Calculated properties

According to PBE0@PBE, a freestanding sheet of ordered GaTe0.25Se0.75 [Cm, #8] (1 monolayer) has a calculated energy gap of 3.13 eV. According to GGA-PBE, ordered Cs0.25K0.25Rb0.5I0.5Br0.5 [I-4m2, #119] has a calculated energy gap of 3.81 eV. According to HSE06@PBE, ordered CdAl2Se2.5S1.5 [Cm, #8] has a calculated energy gap of 2.61 eV. In the lab, GaP0.5As0.5 (alloy, F-43m) shows a band gap of 2.0 eV (300 K). According to GGA-PBE, CuPt-ordered GaP0.5As0.5 has a calculated energy gap of 0.73 eV. According to DFT-LDA, ordered Sc0.5Ga0.5N [P3m1, #156] has a calculated energy gap of 2.31 eV. According to PBE+D3(BJ), a freestanding sheet of MoSeTe [P21/m, #11] (5L) has a calculated energy gap of 0.00 eV. At the r2SCAN meta-GGA level, L12 Pd3Au [Pm-3m, #221] shows a calculated energy gap of 0.00 eV. In experiments on bulk LaPd3 (Pm-3m), the band gap is 0 eV (a metal, no gap). According to r2SCAN meta-GGA, the (111) facet of L12 LaPd3 (t_film = 4.9 Å) has a calculated energy gap of 0.00 eV.